{"compound": "BeP", "space_group": "F-43m", "method": "r²SCAN", "calculated band-gap energy [eV]": 0.00}
{"compound": "NiRh4In3", "space_group": "Im-3m", "method": "PBEsol", "enthalpy of formation [eV atom⁻¹]": -0.27}
{"compound": "NiAs-type cobalt monoarsenide", "method": "r²SCAN+rVV10", "mean atomic volume [A^3/atom]": 13.4, "expt.": "CoAs (Cmcm): volume 13.43 Å³/atom (diffraction)"}
{"compound": "Y2MnNiSi2", "space_group": "P21/m", "system": "double counting: fixed, kelvin: 600", "method": "r²SCAN+DMFT at 600 K with a fixed double counting, paramagnetic", "E_g (DMFT, paramagnetic) [eV]": 0.0, "largest screened local moment along one axis from paramagnetic DMFT [μ_B]": 2.83, "maximum DMFT instantaneous local moment √⟨m_z²⟩ [μ_B]": 3.18}
{"compound": "manganous ferrite", "space_group": "P4122", "system": "(103) surface plane", "method": "r²SCAN+U", "remark": "may be polar", "specific surface energy [J/m²]": 1.26}
{"compound": "MgHf3Mo", "space_group": "P4/nmm", "method": "r²SCAN", "mean atomic volume [A^3/atom]": 20.8}
{"compound": "Zr6MnRu3Al2O2", "space_group": "P4mm", "system": "(001) surface plane", "method": "r²SCAN", "specific surface energy [J/m²]": 1.39}
{"compound": "HfTi2O6", "space_group": "Pbcn", "method": "r²SCAN+rVV10", "enthalpy of formation [eV atom⁻¹]": -3.54}
{"compound": "BiAuHfTe4", "space_group": "Cc", "method": "r²SCAN+rVV10", "net magnetization [Bohr magnetons per atom]": 0.00}
{"compound": "Ta12CrGa5C6", "space_group": "P-62m", "method": "PBEsol", "bulk modulus B [GPa]": 214}
{"compound": "NaCdAs", "space_group": "Pnma", "method": "r²SCAN", "calculated direct band gap [eV]": 0.09}
{"compound": "Cu2MnTiO6", "space_group": "P2/m", "method": "r²SCAN+U", "calculated band-gap energy [eV]": 0.00}
{"compound": "CoPd3Cu4", "space_group": "Im-3m", "method": "r²SCAN", "mean atomic volume [A^3/atom]": 12.9}
{"compound": "TiVO4(NO3)", "space_group": "Pmmn", "method": "PET-MAD, harmonic, on a structure that the potential relaxed and DFT didn't", "minimum optical mode frequency at Γ from a machine-learning force field (MLFF, imaginary modes negative) [1/cm]": 47, "ML-potential frequency of the top Gamma-point phonon excluding the LO shift [1/cm]": 1564, "lowest cell-doubling zone-boundary phonon frequency (MLIP, imaginary modes shown as negative) [1/cm]": 19, "highest phonon wavenumber calculated with a machine-learning force field [1/cm]": 1611}
{"compound": "Co2TiIn", "space_group": "Fm-3m", "method": "r²SCAN", "shear modulus of elasticity [GPa]": 90, "Young modulus [GPa]": 225}
{"compound": "Be2PdI6", "space_group": "C2/m", "method": "optB86b-vdW", "net magnetization [Bohr magnetons per atom]": 0.00}
{"compound": "YMgZrN3", "space_group": "C2/m", "method": "r²SCAN", "density [g/cm^3]": 5.40, "E_compound − E_competing phases [meV atom⁻¹]": 52, "cohesive energy E_c [eV atom⁻¹]": 5.99}
{"compound": "SrFeAsO", "space_group": "Pm", "method": "r²SCAN", "density [g/cm^3]": 5.47, "E_compound − E_competing phases [meV atom⁻¹]": 10, "cohesive energy E_c [eV atom⁻¹]": 4.58, "DOS at the Fermi level [per eV per atom]": 0.17}
{"compound": "Ba3N2", "space_group": "Fddd", "method": "the learned potential PET-MAD, at its own relaxed structure and not DFT's", "volume V after geometry optimisation with a machine-learned force field [A^3/atom]": 28.13, "MLIP formation energy (MLIP-relaxed structures) [eV atom⁻¹]": -0.554, "formation energy with respect to competing phases, with relaxations and energies from the same ML interatomic potential [meV atom⁻¹]": 63, "expt.": "Ba3N2 (phase not stated): formation enthalpy -0.754 eV/atom (298 K)"}
{"compound": "Y7Ge", "space_group": "P21/c", "method": "r²SCAN", "remark": "the magnetic order is undecided", "maximum local magnetic moment [μ_B]": 0.41, "volume magnetization μ_0M [T]": 0.18, "abs(P(E_F)) [%]": 0.00, "ferromagnetic stabilization energy relative to the lowest competing magnetic order [meV per magnetic atom]": 3}
{"compound": "tricarbon dioxide", "space_group": "I-4m2", "system": "without spin polarization", "method": "r²SCAN+rVV10", "mean atomic volume [A^3/atom]": 7.0}
{"compound": "ZnIn2GeN4", "space_group": "Pmn21", "method": "r²SCAN", "enthalpy of formation [eV atom⁻¹]": -0.20}
{"compound": "SrPrInSnO6", "space_group": "Pc", "method": "HSE06", "remark": "4f levels left out", "calculated direct band gap [eV]": 4.14, "calculated band-gap energy (incl. SOC) [eV]": 4.13}
{"compound": "h-BN-type ZnO", "space_group": "P63/mmc", "method": "r²SCAN", "mean atomic volume [A^3/atom]": 11.3, "expt.": "ZnO (P63mc): volume 11.90 Å³/atom (298 K, diffraction)"}
{"compound": "RuSnSi2As5", "space_group": "Pca21", "method": "r²SCAN+rVV10", "density [g/cm^3]": 5.84, "E_compound − E_competing phases [meV atom⁻¹]": 95, "cohesive energy E_c [eV atom⁻¹]": 4.04, "DOS at the Fermi level [per eV per atom]": 0.26}
{"compound": "MnFe6Ga", "space_group": "P-6m2", "method": "r²SCAN", "maximum local magnetic moment [μ_B]": 3.91, "volume magnetization μ_0M [T]": 1.22, "abs(P(E_F)) [%]": 50, "ferromagnetic stabilization energy relative to the lowest competing magnetic order [meV per magnetic atom]": -30}
{"compound": "IrAg", "space_group": "P2/m", "method": "r²SCAN", "density [g/cm^3]": 15.93, "E_compound − E_competing phases [meV atom⁻¹]": 36, "cohesive energy E_c [eV atom⁻¹]": 4.96, "DOS at the Fermi level [per eV per atom]": 0.59}
{"compound": "Zn2Al2O5", "space_group": "Pmc21", "method": "r²SCAN", "mean atomic volume [A^3/atom]": 9.7}
{"compound": "UReO6", "space_group": "P21/m", "method": "r²SCAN+rVV10", "maximum local magnetic moment [μ_B]": 0.90, "volume magnetization μ_0M [T]": 0.00, "ferromagnetic stabilization energy relative to the lowest competing magnetic order [meV per magnetic atom]": -15.8}
{"compound": "Al2IrO5", "space_group": "C2/c", "method": "r²SCAN", "enthalpy of formation [eV atom⁻¹]": -2.33}
{"compound": "LaAu3S3", "space_group": "P2/c", "method": "r²SCAN+rVV10", "net magnetization [Bohr magnetons per atom]": 0.00}
{"compound": "Tm5OsTe4", "space_group": "I4/m", "method": "r²SCAN+rVV10", "enthalpy of formation [eV atom⁻¹]": -1.22}